DFT results

Q: What does PW91 give for InAlSb2 in P3m1?
A: The theoretical band gap is 0.44 eV.

Task: estimate the DFT-PBEsol result for rock-salt SrO in No. 225.
Answer: elastic constant C44 53.95 GPa, Poisson's ratio (Hill average) 0.238, longitudinal speed of sound in a polycrystal 5.835 km/s, transverse speed of sound in a polycrystal 3.420 km/s and elastic Debye temperature 439.7 K
As measured, it has a C44 of 59.5 GPa (single crystal, 200 K), a Poisson's ratio of 0.212 (rock salt, single crystal, 300 K, Hill average from single-crystal constants, ultrasonic pulse), a longitudinal speed of sound of 5.77 km/s (rock salt, polycrystal), a transverse speed of sound of 3.49 km/s (240 K, Hill average of single-crystal elastic constants) and a Debye temperature of 438.1 K (rock salt, 298 K, from elastic constants, Hill average of single-crystal elastic constants, ultrasonic pulse).

Q: What does DFT-PBEsol give for AlBP2 in R3m?
A: The bulk modulus is 108 GPa.

Q: What does DFT-r2SCAN give for B1 InN?
A: The volume is 12.6 Å³/atom.
Measurements on InN (P63mc) find a volume of 15.39 Å³/atom (diffraction).

Task: estimate the DFT-PBEsol result for AuCuSn2 in P-3m1.
Answer: resistivity times mean free path, ρλ (mean over directions) 9.774 10⁻¹⁶ Ω m², resistivity times mean free path, ρλ (in the basal plane) 8.987 10⁻¹⁶ Ω m², resistivity times mean free path, ρλ (along c) 11.85 10⁻¹⁶ Ω m², Poisson's ratio (Hill average) 0.346, longitudinal speed of sound in a polycrystal 3.645 km/s and transverse speed of sound in a polycrystal 1.770 km/s

Task: estimate the DFT-r2SCAN result for tetragonal LaPS4 in No. 82.
Answer: mean electron mass 0.47 m_e

Task: estimate the DFT-PBEsol result for β1-Cu3Al in No. 225 (biaxially strained by +0.8% in the (001) plane).
Answer: density 7.523 g/cm³, mean distance to the nearest neighbour 2.499 Å, shortest distance from Cu to its first shell of neighbours 2.499 Å, longest distance from Cu to its first shell of neighbours 2.499 Å and strain normal to the (001) plane -1.448 %

Task: estimate the WC result for fluorite CdF2 in No. 225 (biaxially strained by +2.4% in the (001) plane) (remark: doubtful).
Answer: hole mass (harmonic mean over directions) 2.669 m_e